Simulation summary

With OFR2, we obtain for Mn3In2Si [Cmmm] (remark: doubtful: the cells may differ in a second way, such as a distortion that only some of them made, so their differences needn't come from the stated change) a net spin moment of 1.43 μB per atom.
Calculations on ScCr2Ge2 [I4/mmm] ((001) plane strained biaxially by -1.5%) with optB88-vdW yield a net spin moment of 0.00 μB per atom.
Calculations on Fe12Ga2SiGe [I4/mmm] (FM) with PBEsol yield a net spin moment of 1.38 μB per atom.
With r²SCAN, we obtain for Mn2Mo3Pt2Ni3 [P4/mmm] (+2% biaxial strain parallel to (110), zero out-of-plane strain) (remark: doubtful: the cells may be in different spin or electronic states, so their differences needn't come from the stated change) a net spin moment of 0.98 μB per atom.
With LAK, we obtain for perovskite NdGaO3 ((001) plane strained biaxially by +1%) a net spin moment of 0.60 μB per atom.
With r2SCAN+rVV10, we obtain for FePS4 [C2/m] (on the lattice of FePSe4) a net spin moment of 0.17 μB per atom.
Calculations on RhNiAl [P3m1] with PBEsol+SOC (remark: doubtful) yield a net spin moment of 0.08 μB per atom.
With r²SCAN, we obtain for TiCrP8 [C2] (remark: doubtful) a net spin moment of 0.03 μB per atom.
Calculations on CoAgAu5 [R3m] (FM) with PBEsol yield a net spin moment of 0.25 μB per atom.
Calculations on TiCoCuNi [F-43m] (lattice fixed to that of TiCoCuAl) with LDA yield a net spin moment of 0.00 μB per atom.
With HSE12, we obtain for Cr3SnN [Pm-3m] a net spin moment of 0.00 μB per atom.
Calculations on MoAu5 [Cmmm] with r²SCAN (remark: not the ground state) yield a net spin moment of 0.51 μB per atom.
With LDA, we obtain for Co [Fm-3m] a net spin moment of 1.49 μB per atom. As measured, Co (Fm-3m) has a saturation moment per atom of 1.7 μB (fcc, bulk phase value).
Calculations on Hf2FeN [P6_3/mmc] (lattice fixed to that of Hf2GaN) with r²SCAN yield a net spin moment of 0.33 μB per atom.
With WC, we obtain for PbMn2F6 [P-31m] (lattice fixed to that of PbCo2F6) a net spin moment of 1.11 μB per atom.
With r²SCAN, we obtain for CdMn3Se2Te2 [R3m] (at p = 2 GPa) (remark: not the ground state) a net spin moment of 1.88 μB per atom.
With mBEEF, we obtain for RuFe2ZnC [P4/mmm] (uniaxial [001] strain of +3.6%) a net spin moment of 0.83 μB per atom.
Calculations on MnFe6 [C2/m] (+3% strain along the [010] axis, no transverse cell relaxation) with r²SCAN (remark: not the ground state; doubtful: it relaxed to a cell whose proportions differ from the given one's by over 8%) yield a net spin moment of 2.92 μB per atom.
With r²SCAN, we obtain for Fe7Pb [I4/mmm] a net spin moment of 2.25 μB per atom.
With PBEsol, we obtain for VGeO4 [Pmmm] a net spin moment of 0.16 μB per atom.
With LDA, we obtain for Mn2CoGe [F-43m] (at p = 16 GPa) a net spin moment of 0.74 μB per atom. Experimentally, Mn2CoGe (F-43m) at ambient pressure has a saturation moment per atom of 0.7475 μB (polycrystal, 5 K, SQUID).
With PBEsol+SOC, we obtain for Sc4TaNbCo6 [I4/mmm] a net spin moment of 0.31 μB per atom.
Calculations on GdCoPbSi2 [Aem2] with PBEsol+U+SOC yield a net spin moment of 1.40 μB per atom.
Calculations on Fe5CoPd6 [Immm] with PBEsol yield a net spin moment of 1.54 μB per atom.